First-principles data

Within HSE06+D3, Si2H2S3 in P-421c is found to have a computed smallest valence-to-conduction band separation at the same k-point of 4.20 eV, a density ρ of 2.09 g/cm³ and a decomposition energy ΔE_d (compound minus competing phases) of -12 meV/atom. Within DFT-r2SCAN, Ra2ZnTeO6 in Fm-3m is found to have a computed smallest valence-to-conduction band separation at the same k-point of 1.18 eV. Ge7Se12F4 in I-4, #82 was studied in HSE06+D3, where its computed smallest valence-to-conduction band separation at the same k-point equals 2.41 eV, its computed energy gap including spin-orbit interaction equals 2.12 eV, its density ρ equals 4.60 g/cm³ and its decomposition energy ΔE_d (compound minus competing phases) equals 25 meV/atom. Within DFT-HSE06, InTlF4 in P2_1/m, #11 is found to have a computed smallest valence-to-conduction band separation at the same k-point of 4.47 eV and a computed energy gap including spin-orbit interaction of 4.39 eV. Cu6Mg6Ca2Sr4Ba3P12 in P-3, #147 was studied in DFT-HSE06, where its computed smallest valence-to-conduction band separation at the same k-point equals 1.50 eV and its density ρ equals 3.94 g/cm³. Within DFT-HSE06, CdY2Se4 in Pnma, #62 is found to have a computed smallest valence-to-conduction band separation at the same k-point of 2.72 eV and a computed energy gap including spin-orbit interaction of 2.58 eV. Within DFT-r2SCAN, Ba2YNbO6 in Fm-3m is found to have a computed smallest valence-to-conduction band separation at the same k-point of 3.53 eV. When it is measured, the band gap is 3.8 eV (powder, diffuse reflectance). CsRbSrSnO4 in I-4 was studied in DFT-HSE06, where its computed smallest valence-to-conduction band separation at the same k-point equals 4.19 eV, its density ρ equals 4.46 g/cm³ and its decomposition energy ΔE_d (compound minus competing phases) equals 28 meV/atom.